Calculated properties

formula, space group, case, measured, functional, remark, result
Ba2 Mn1 O6 Te1, P4/mmm, P4/mmm atomic arrangement with 67% mixed pairs, "Ba2 Mn1 O6 Te1 (Fm-3m): ordered moment 4.34 μB (for Mn, 2.1 K, neutron powder diffraction)", DFT-r2SCAN, -, DOS within ~0.4 eV of EF 0.117 states/eV per atom; spin polarization ratio near the Fermi energy -4.19 %; largest local magnetic moment (spin contribution) 3.963 μ_B; ΔE relative to the Fm-3m configuration 78.21 meV per atom
Mo2 N4 V1 Zr1, P-1, -, -, DFT-HSE06, "doubtful: the cells may differ in a second way, such as a distortion that only some of them made, so their differences needn't come from the stated change", DOS within ~0.4 eV of EF 0.230 states/eV per atom